Within r²SCAN, bismuth titanium oxide (Bi2TiO5) (Cmc21) is found to have a V/N of 15.1 Å3/atom.

zinc indium tin phosphide (ZnIn2SnP4) (I-42m) was studied in HSEsol, where its V/N equals 23.6 Å3/atom.

defect chalcopyrite zinc gallium selenide (I-4) was studied in HSE, where its V/N equals 24.5 Å3/atom.

Within r²SCAN, terbium platinum arsenide (TbPtAs) (P63/mmc) is found to have a V/N of 20.2 Å3/atom.

CaPtAl intermetallic (Pnma) was studied in r²SCAN, where its V/N equals 19.9 Å3/atom. Measurements on CaPtAl (Pnma) find a volume of 19.82 Å³/atom (293 K, diffraction).

Within r²SCAN, scandium disilicate (P21/c) is found to have a V/N of 11.7 Å3/atom. Measurements on Sc2Si2O7 (C2/m) find a volume of 11.47 Å³/atom (diffraction).

Within r²SCAN, YZr2Ga intermetallic (P4/mmm) is found to have a V/N of 22.1 Å3/atom.

CdCu2PbSeS3 (Cm) was studied in r²SCAN, where its V/N equals 22.9 Å3/atom.

copper iron sulfide (Cu3FeS4) (I-42m) was studied in HSE, where its V/N equals 18.2 Å3/atom.

Within optB88-vdW, Ca2Cu intermetallic (Pnma) is found to have a V/N of 29.4 Å3/atom.

Ga8Zn15CdO16N8 (P1) was studied in B3LYP, where its V/N equals 12.3 Å3/atom.

Sr2AlCrAsO3 (P4/nmm) was studied in r²SCAN, where its V/N equals 15.0 Å3/atom.